Computed values

With PET-OMAD-S+D3(BJ) (machine-learned potential), we obtain for C8H12O4 (space group P-1) a cell volume per atom of 7.7 Å³ per atom. As measured, it has a volume of 8.83 Å³/atom (296 K, diffraction). Calculations on CuAl2-type dichromium boride (+2% uniaxial deformation along [001]) with r2SCAN yield an average DOS within approximately ±0.2 eV of the Fermi level of 0.748 states/eV per atom, an elastic strain energy of 4.544 meV/atom and a uniaxial tensile stress (negative in compression) of 7.833 GPa. Calculations on Cu5Rh (space group P2/m) with optB86b-vdW (remark: doubtful: it includes the strain energy of another functional's geometry) yield an E_form of 0.03 eV per atom. Calculations on AgHfIr (space group Cmcm) with SevenNet-0 (machine-learned potential) (remark: doubtful: it relaxed to a cell whose proportions differ from the given one's by over 8%) yield a G_VRH of 20.91 GPa, a Hill-averaged Young's modulus of 60.00 GPa, a polycrystalline Poisson's ratio ν (Hill average) of 0.435, an isotropic aggregate VP of 3.479 km s⁻¹, a transverse wave speed cT in a polycrystalline solid of 1.182 km s⁻¹ and a θD from the mean sound velocity of 153.6 K. With SevenNet-0 (machine-learned potential), we obtain for trinickel tetraselenide (space group Fd-3m) an isotropic aggregate VP of 4.264 km s⁻¹, a transverse wave speed cT in a polycrystalline solid of 1.514 km s⁻¹ and a θD from the mean sound velocity of 196.8 K. With LDA, we obtain for β-tungsten monoboride (-0.8% uniaxial deformation along [010]) a calculated E_gap of 0.00 eV. As measured, unstrained WB (β, orthorhombic Bf CrB-type, Cmcm) has a band gap of 0 eV (metallic, no gap). Calculations on C6H18AlCl3N2 (space group Pnma) (under uniaxial strain of +2% in the [100] direction, other dimensions fixed) with HSE06+D3 yield a mean nearest-neighbor separation of 1.260 Å, a minimum distance from Al to its nearest neighbors of 2.171 Å and a distance from Al to its farthest first-shell neighbor of 2.187 Å. Calculations on BaS4SnSr (space group P21/m) with HSE06 yield a D_calc of 3.879 g cm⁻³, a mean nearest-neighbor separation of 2.569 Å, a lattice parameter along the a axis of 7.082 Å, a length of lattice vector b of 6.993 Å, a cell parameter along the c axis of 8.561 Å and a conventional unit cell angle β of 107.6 deg. With MACE-MPA-0 (machine-learned potential), we obtain for Co2Fe2MnPt (space group P4mm) a bulk modulus B of 196 GPa. With PBEsol+SOC, we obtain for Fe7Pt2Ni5 (space group P4/mmm) an average DOS within approximately ±0.4 eV of the Fermi level of 0.840 states/eV per atom, a maximum spin magnetic moment on a single atom of 2.639 Bohr magnetons and a max. abs. orbital moment on a single atom of 0.060 Bohr magnetons. Calculations on Co2PdGeSi2 (space group P4/mmm) with LAK yield a net spin moment of 0.28 Bohr magnetons per atom. Calculations on CdCu4HgI8 (space group Amm2) with r2SCAN yield an effective mass of electrons of 0.30 m_0. Calculations on Ag2Pd4Zn (space group Immm) with HSE06 yield a cell volume per atom of 15.6 Å³ per atom. Calculations on Ge2PbS3 (space group P-3m1) with PET-OMAD-S (machine-learned potential) yield a lowest Γ-point phonon frequency excluding acoustic modes (imaginary reported as negative) of -62.93 1/cm. With TM, we obtain for titanium diselenide (space group R-3m) (remark: doubtful: it includes the strain energy of another functional's geometry) an E_form of -1.17 eV per atom. With PBEsol, we obtain for Au2Pd6V (space group C2/m) a D_calc of 13.47 g cm⁻³, a mean nearest-neighbor separation of 2.697 Å, a lattice parameter along the a axis of 8.709 Å, a length of lattice vector b of 3.922 Å, a cell parameter along the c axis of 8.233 Å and a conventional unit cell angle β of 108.3 deg.